Calculated properties

Within PET-OMAD-S (machine-learned potential), ZrHfSi2 in Pmmm is found to have an energy of formation of -0.58 eV/atom.
Within DFT (r2SCAN), tetragonal YTaO₄ in I4̄m2 (+2.4% (001) biaxial strain) is found to have a strain normal to the (001) plane of -2.704 %.
Ba2HfZrO6 in P4/mmm was studied in MACE-MPA-0 (machine-learned potential), where its energy of formation equals -3.45 eV/atom.
HfSSe in C2/m (at 6 GPa) was studied in rev-vdW-DF2, where its volume equals 21.1 Å³/atom.
Within DFT (PBEsol), InGaAlP3 in P3m1 is found to have a volume of 21.9 Å³/atom.
Within WC, Sr2ZrTiO6 in Pmm2 (at 4 GPa) (remark: doubtful) is found to have a hole mass (harmonic mean over directions) of 1.305 m_e.
Within r²SCAN+D4, hexagonal Mg₃SSe₂ in P6̄m2 (remark: doubtful: it includes the strain energy of another functional's geometry) is found to have an energy of formation of -1.48 eV/atom.
Within HSE06@PBE, rhombohedral Cd₆S₄TeSe in R3 is found to have a computed smallest direct gap of 1.615 eV.
LaBiTi2O6 in P4/mmm was studied in SevenNet-l3i5 (machine-learned potential) (remark: without LO-TO splitting), where its top optical phonon equals 645 cm-1.
Within DFT (r2SCAN), monoclinic ordered Al₀.₂₅In₀.₇₅As in Cm (remark: doubtful) is found to have an energy of formation of -0.43 eV/atom.
hexagonal LaRu₃Si₂ in P6/mmm was studied in DFT (PBE), where its lattice constant a equals 5.689 Å, its lattice constant c equals 3.610 Å, its density equals 8.177 g/cm³ and its mean distance to the nearest neighbour equals 2.581 Å. Experiment gives it a = 5.676, c = 3.558 Å (powder XRD at room temperature).
rock-salt ZnO in Fm-3m (+4.5% biaxial strain in the (001) plane) was studied in DFT (PBE) (remark: doubtful), where its computed band gap equals 0.41 eV. Experimentally, unstrained ZnO (wurtzite, P63mc) has a band gap of 3.2 eV.
wurtzite MgO was studied in DFT (PBE), where its elastic constant C33 equals 130.4 GPa, its elastic constant C44 equals 58.64 GPa, its Poisson's ratio (Hill average) equals 0.317, its longitudinal speed of sound in a polycrystal equals 8.052 km/s, its transverse speed of sound in a polycrystal equals 4.171 km/s and its elastic Debye temperature equals 604.7 K. Experimentally, MgO (Fm-3m) has a longitudinal speed of sound of 9.692 km/s and a Debye temperature of 942 K (from elastic constants, from Voigt-Reuss-Hill speeds of measured elastic constants). Experimentally, MgO (cubic, Fm-3m) has a Poisson's ratio of 0.18. Experimentally, MgO (rock salt, Fm-3m) has a transverse speed of sound of 6.014 km/s (300 K, Hill average of single-crystal constants, ultrasonic pulse).
tetragonal ordered ZrGe₀.₅Si₀.₅O₄ in I4̄ (-3.6% uniaxial strain parallel to [001]) was studied in DFT (r2SCAN), where its computed band gap equals 4.69 eV.
rhombohedral AgAl in R3̄m was studied in PET-OMat-S (machine-learned potential), where its volume equals 16.9 Å³/atom.
Within DFT (PBE), cubic ordered Ni₂Si₀.₅Ge₀.₅O₄ in F4̄3m (-3% (001) biaxial strain) is found to have a density of 5.720 g/cm³, a mean distance to the nearest neighbour of 1.807 Å, a shortest distance from O to its first shell of neighbours of 1.664 Å, a longest distance from O to its first shell of neighbours of 1.790 Å and a strain normal to the (001) plane of 2.861 %.